Calculated properties

Compound  Symmetry  System  Theory  Remark  Result  observed
Al₃NP₂  #186  under an applied pressure of 7.5 GPa  HSEsol  -  calculated band-gap energy 0.9 eV  -
bromellite (BeO)  -  under an applied pressure of 2 GPa  DD-r2SCANH  -  calculated band-gap energy 11.6 eV  BeO (wurtzite, P63mc) at ambient pressure: band gap = 10.5 eV (approximate value)
Li2InAlSeS3  P1  -  HSE06  -  lowest Γ-point phonon frequency excluding acoustic modes (imaginary reported as negative) 91.03 1/cm  -
ScAuAg  #107  uniaxial strain ε = +1% along [110]  HSE06  -  V/N 19 Å3/atom  -
B20 RuGe  #198  -  PET-OMat-S (machine-learned potential)  -  lowest Γ-point phonon frequency excluding acoustic modes (imaginary reported as negative) 105.6 1/cm  -
NbRu3  P63/mmc  -  r2SCAN  -  V/N 15 Å3/atom  -
MoSiGe  #153  -  r2SCAN  -  V/N 14 Å3/atom  -
Nb₄CN  #119  -  AM05  -  DOS within ~0.2 eV of E_F 0.764 states/eV per atom  -
CaAl₃Ge  #8  with the lattice vectors of CaGa₃Ge  HSE06  -  DOS within ~0.2 eV of E_F 0.251 states/eV per atom  -
TlMgInI₂Br₄  #5  -  PBEsol  -  calculated band-gap energy 2.0 eV  -
Sc₆In₄GaSn  #139  -  r2SCAN  -  DOS within ~0.4 eV of E_F 0.848 states/eV per atom; highest zone-center phonon frequency of the computed cell 252.6 1/cm; excess enthalpy over a mechanical mixture of P4/mmm Sc₃In₂Ga and P4/mmm Sc₃In₂Sn 0.930 meV per atom  -
zinc blende SiGe  -  +2.25% axial strain along [110] at fixed cross-section  SevenNet-l3i5 (machine-learned potential)  without LO-TO splitting  highest Γ-point phonon frequency 332 1/cm  Si0.5Ge0.5 (diamond-type random alloy, Fd-3m): highest zone-centre phonon = 490 cm⁻¹ (film, 300 K, Raman scattering)
Pb5SnS5Te  P3m1  -  r2SCAN+rVV10  -  enthalpy of formation -0.6 eV/atom  -
Lu₆As₂PSb₃  #12  -  PBEsol  -  bulk modulus K 78 GPa  -
TiAg₂  #191  -  MACE-MPA-0 (machine-learned potential)  -  shear modulus (VRH average) 30.57 GPa; isotropic Young's modulus in the Voigt–Reuss–Hill (VRH) scheme 82.24 GPa; C11 150.0 GPa; C12 73.55 GPa; C13 43.65 GPa; C33 174.0 GPa  -
AuCuSb  F-43m  -  r2SCAN  -  enthalpy of formation 0.1 eV/atom  -